DFT results

[PBEsol] KBi2NbO6 [C2/m]: incompressibility = 57 GPa
[HSE06] MgSiO₃ post-perovskite [Cmcm, orthorhombic], sheared by +2.25% between the [010] and [100] axes: computed E_gap = 7.1 eV; vs observed: unstrained MgSiO3 (enstatite, Pbca): band gap 8.8 eV (300 K, normal-incidence specular reflectance)
[HSE06] Pb₃S₂Se [P3̄m1, trigonal] (remark: doubtful): hole eff. mass (directional harmonic avg.) = 0.141 m₀
[PBEsol] Sn₂Ge₃Se₆ [C2, monoclinic]: volume = 24 Å³/atom
[PBEsol] MgCdPbZnSe4 [I-4]: computed lowest direct band-gap energy E_dir = 2.046 eV
[r²SCAN] Sr₃AsClBr₂ [P4/mmm, tetragonal]: ε(0) = 10
[rVV10] Zr₂SSeTe₂ [P3m1, trigonal], [112̄0] axis strained uniaxially by -0.8%: computed E_gap = 0.0 eV
[HSE06] SrBa₃O₄ [Pm3̄m, cubic], sheared by +1.5% between the [110] and [001] axes: computed E_gap = 3.5 eV
[PBEsol on HSE06 bands with spin–orbit coupling] GeSi3 [Cmcm], -1.5% biaxial strain in the (001) plane (remark: doubtful): isotropic average of the electron mobility at T = 300 K = 1205 cm² V⁻¹ s⁻¹, average electron mobility in the strained plane at 300 K = 690.5 cm² V⁻¹ s⁻¹, electron mobility μ_⊥ (perpendicular to the strained plane, T = 300 K) = 2233 cm² V⁻¹ s⁻¹, directionally averaged hole mobility at 300 K = 1757 cm² V⁻¹ s⁻¹, hole mobility at 300 K averaged over directions in the strained plane = 2391 cm² V⁻¹ s⁻¹, hole drift mobility perpendicular to the plane of strain (T = 300 K) = 488.2 cm² V⁻¹ s⁻¹
[HSE06] Zn₃MgO₄ [P4̄3m, cubic]: computed lowest direct band-gap energy E_dir = 2.910 eV; vs observed: Mg0.25Zn0.75O (alloy, wurtzite, P63mc): band gap 3.8 eV (film, 300 K, optical absorption)
[r²SCAN] BiInSe₂ [R3m, rhombohedral]: incompressibility = 24 GPa
[PBEsol] Al₄Au₃Pt₃Ca₂ [Cmmm, orthorhombic]: elastic-constant Debye temperature T_D = 299.2 K
[PBEsol] La2ScZn [P4mm] (remark: doubtful): phonon-limited in-plane resistivity ρ_ab at 300 K = 88.13 μΩ·cm, phonon resistivity ρ_ph parallel to c at T = 300 K = 146.5 μΩ·cm, electron-phonon mass enhancement parameter λ = 1.276, electron mean free path at 300 K = 1.336 nm
[PBEsol+D4] HgMg₃S₄ [P4̄3m, cubic], +3% biaxial strain parallel to (110), zero out-of-plane strain: energy relative to the unstrained structure = 16.48 meV/atom, average in-plane normal stress (+ tensile, − compressive) = 3.647 GPa
[AFQMC] Cl [R3̄m, rhombohedral]: cohesive energy = 1.460 eV atom⁻¹; vs observed: Cl (solid, Cmce): cohesive energy 1.4 eV per atom (0 K)
[PBEsol] SnGe₅C₂ [R3m, rhombohedral]: electronic density of states near the Fermi level (within about 0.2 eV) = 0.106 states/eV per atom, Hill-averaged shear modulus G_H = 51.81 GPa, E_Hill = 127.5 GPa, stiffness matrix element C11 = 144.4 GPa, stiffness matrix element C12 = 40.15 GPa, stiffness matrix element C13 = 34.44 GPa
[PET-OMAD-S (machine-learned potential)] Zn₃Ca₂S₄Te [R3m, rhombohedral]: volume = 25 Å³/atom
[r²SCAN] SrMn2NAs [Cmcm]: hole eff. mass (directional harmonic avg.) = 1.267 m₀, Hill-averaged shear modulus G_H = 55.14 GPa, E_Hill = 131.2 GPa, largest single-site spin moment (m_max) = 3.434 μ_B, polycrystalline Poisson's ratio ν (Hill average) = 0.190
[WC] InAgSiSe₄ [I4̄, tetragonal]: hole eff. mass (directional harmonic avg.) = 0.346 m₀
[HSE06] L10 PdMn, +0.5% (001) biaxial strain: electronic density of states near the Fermi level (within about 0.4 eV) = 0.242 states/eV per atom, ω_max(Γ) of the simulation cell = 207.0 cm^-1, largest single-site spin moment (m_max) = 4.522 μ_B, energy relative to the unstrained structure = 0.289 meV/atom, average in-plane normal stress (+ tensile, − compressive) = 0.685 GPa; vs observed: unstrained PdMn (CuAuI type, P4/mmm): ordered moment 4.4 μB (for Mn, 298 K, neutron diffraction)
[r²SCAN] ScAgO₂ [P6₃/mmc, hexagonal]: formation energy = -2.5 eV atom⁻¹
[HSE06+BSE] ZnLiNaO₂ [P3m1, trigonal]: BSE refractive index at 589 nm = 2.006
[r2SCAN+rVV10] GeSc2STe3 [R3m], +1% biaxial strain in the (0001) plane, other dimensions held (remark: without LO-TO splitting): highest Γ-point phonon frequency = 281 cm^-1
[PBEsol] AuAg₂Na₃Cl₆ [C2/m, monoclinic] (remark: without LO-TO splitting): highest Γ-point phonon frequency = 348 cm^-1